Calculated properties

Task: estimate the r²SCAN+rVV10 result for rock-salt LiBr (space group Fm-3m) (no spin).
Answer: mean atomic volume 20 Å³ per atom
In the lab, LiBr (Fm-3m) shows a volume of 20.81 Å³/atom (diffraction).

Task: estimate the r²SCAN result for GdW2BeB5 (space group P63/mmc).
Answer: crystallographic density Dx 10.99 g/cm³, formation energy ΔEcp relative to the most competing phases 144 meV per atom, cohesive energy (E_coh) 6.46 eV/atom and DOS at the Fermi level 0.24 per eV per atom